| Crystal | Symmetry | System | Theory | Remark | Result | experiment |
|---|---|---|---|---|---|---|
| TiZn3(0001) | P63/mmc | 6.4 Å film | N12-SX | doubtful: it includes the strain energy of another functional's geometry | surface energy γ 1.74 J/m^2 | - |
| Mn2FeGa | - | (110) film, about 8 Å thick | rMS-RPBEl | - | DOS within ~0.2 eV of EF 0.765 states/eV per atom; spin polarization near EF 13.95 %; highest spin moment of any atom 3.315 μB | - |
| Li2CrO4 | R-3 | F_{O} defect (site 3 of 4), 1 in 24 | MS0 | - | theoretical E_LUMO − E_HOMO 0.986 eV | - |
| VNiGa(10-10) | P63/mmc | 10.7 Å film | LDA | - | DOS within ~0.2 eV of EF 0.974 states/eV per atom | - |
| TiWPt2Al4 | Pmm2 | Zn_{Al} defect (site 2 of 4), 1 in 16 | r2SCAN+SOC | - | DOS within ~0.4 eV of EF 0.503 states/eV per atom | - |
| rutile VO2(101) | - | 11.9 Å film | r²SCAN | - | magnetization M 0.33 μB/atom | - |
| Hf6AlAs2(10-10) | P-62m | 18.8 Å film | rev-vdW-DF2 | - | DOS within ~0.2 eV of EF 0.690 states/eV per atom | - |
| InSn(001) | Pmmn | 20.1 Å film | rev-vdW-DF2 | - | DOS within ~0.2 eV of EF 0.419 states/eV per atom | - |
| In3Te2S2 | P-1 | - | LDA | - | DOS within ~0.4 eV of EF 0.266 states/eV per atom | - |
| LaAuO | P4/nmm | (101) surface, 10.6 Å film | HSE06 | - | theoretical VBM–CBM gap 0.92 eV | - |
| MoN | P63/mmc | - | GGA-PBEsol | - | DOS within ~0.4 eV of EF 0.433 states/eV per atom | - |
| Hf4Co7Ge6 | Im-3m | Zr_{Hf} defect, 1 in 8 | r²SCAN | - | ΔE_sub -0.12 eV | - |
| BaVAsO6 | P312 | neutral Li_{i} defect, 27-atom cell, from the pure elements | HSE06 | doubtful: it includes the strain energy of another functional's geometry | defect formation energy -2.33 eV | - |
| Ti2O3 | - | (11-20)-oriented slab, about 8 Å thick | GGA-PBEsol | - | unit-cell edge length a 5.464 Å; b lattice parameter 7.433 Å; average nearest-neighbour interatomic distance 1.935 Å; distance between the outermost atomic planes 6.755 Å | - |
| UPS(100) | P4/nmm | 9.3 Å film | GGA-PBEsol | - | average nearest-neighbour interatomic distance 2.610 Å; slab thickness d between the centres of the outermost atoms 7.605 Å; minimum atomic pair distance r_min 2.487 Å | - |
| Cd2Zn2S3Se | R3m | Mg_{Cd} defect (site 1 of 4), 1 in 12 | r²SCAN | - | unit-cell edge length a 3.998 Å; c lattice constant 79.85 Å; average distance from the impurity site to the 4 nearest atoms 2.431 Å; relative change in volume per atom -0.497 % | - |
| Mg3RhAg2 | P-3m1 | (10-10) surface, 7.8 Å film | r²SCAN | - | vacuum work function 3.82 eV | - |
| ZnTe | P6422 | - | M06-SX | - | theoretical width of the largest electronic gap close to EF 1.381 eV; theoretical E_LUMO − E_HOMO 1.381 eV | ZnTe (phase not stated): band gap = 2.26 eV (300 K, direct; zincblende and wurtzite not distinguished) |
| L12 Fe3Ga | - | Cu_{Ga} defect, 1 in 8 | MACE-MPA-0 (machine-learned potential) | - | ΔE_sub 0.88 eV | - |
| KNa3Ag2SbBi | Pm | - | GGA-PBEsol | - | heat of formation -0.29 eV/atom | - |
| HfTi2Al4 | I4/mmm | (101) surface, 4.1 Å film | r²SCAN | - | vacuum work function 4.37 eV | - |
| MgMo4Ir5 | P4/mmm | - | HSE03 | - | theoretical VBM–CBM gap 0.00 eV | - |
| MgZn6S3Te4 | Cm | P_{Te} defect (site 3 of 4), 1 in 12 | r²SCAN | - | unit-cell edge length a 17.99 Å; b lattice parameter 4.065 Å; c lattice constant 10.11 Å; average distance from the impurity site to the 4 nearest atoms 2.317 Å; relative change in volume per atom -1.855 % | - |
| rhombohedral BaBiO3(10-10) | R-3 | 7.1 Å film | HSE06 | - | theoretical smallest direct gap 2.115 eV | - |
| ordered GaP0.75As0.25 | Pm | neutral Vac_{P} defect (site 4 of 6), 32-atom cell, from the pure elements | r²SCAN | - | defect formation energy 3.63 eV | - |
| Nb8SnAu3C4 | Imm2 | - | HSE06 | - | theoretical VBM–CBM gap 0.00 eV | - |
| orthorhombic LaScO3 | - | Cd_{Sc} defect, 1 in 8 | rMS-RPBEl | - | theoretical width of the largest electronic gap close to EF 3.830 eV; theoretical E_LUMO − E_HOMO 0.000 eV | undoped LaScO3 (Pnma): band gap = 6.0 eV (onset of optical conductivity) |
| Cr3Si-type Ta3Pt | - | Pd_{Pt} defect, 1 in 8 | r²SCAN | - | DOS within ~0.4 eV of EF 0.954 states/eV per atom | - |
| BaSrGa2Al2 | P4mm | neutral H_{i} defect, 24-atom cell | HSE06 | - | DOS within ~0.4 eV of EF 0.245 states/eV per atom | - |
| Mg3Rh3In | R-3m | neutral In interstitial, 28-atom cell | r²SCAN | - | maximum atomic displacement in the host lattice 2.651 Å | - |
| AgCu4(001) | P4/nmm | 17.1 Å film | HSE06 | doubtful | vacuum work function 4.38 eV | - |
| WAl3 | I4/mmm | - | r²SCAN | - | unit-cell edge length a 3.807 Å; c lattice constant 8.221 Å; calculated density 7.379 g/cc; average nearest-neighbour interatomic distance 2.692 Å; mean bond length at the W site for 12-fold coordination 2.765 Å | - |